As measured, Fe (Im-3m) has a volume of 11.78 Å³/atom (diffraction). hcp iron in P6_3/mmc, no. 194 was studied in PET-OMat-S (machine-learned potential), where its average volume per atom equals 10.2 Å^3/atom. hexagonal Ag4 Ge1 In1 in P-6m2, no. 187 was studied in DFT (PBE), where its average volume per atom equals 19.2 Å^3/atom. tetragonal Mo1 S5 V1 in I4mm, no. 107 was studied in PET-OMAD-S (machine-learned potential), where its average volume per atom equals 29.3 Å^3/atom. Within PET-OMAD-S (machine-learned potential), trigonal As1 Bi1 Ca1 Pb2 in P3m1, no. 156 is found to have an average volume per atom of 31.4 Å^3/atom. orthorhombic O2 S1 Zn3 in Cmc2_1, no. 36 (biaxial ε∥ = +0.5%, (001) plane) was studied in DFT (PBE), where its average volume per atom equals 14.7 Å^3/atom. Within PET-OMat-S (machine-learned potential), monoclinic ordered Sn0.5Ge0.5Si2N4 in Pm, no. 6 is found to have an average volume per atom of 11.9 Å^3/atom. Pb6SSe2Te3 in C2/m (+1.2% biaxial strain in the (001) plane) was studied in DFT (PBEsol), where its average volume per atom equals 30.7 Å^3/atom. Within DFT (PBE), tetragonal N2 O1 Ti2 in I4/mmm, no. 139 is found to have an average volume per atom of 14.3 Å^3/atom.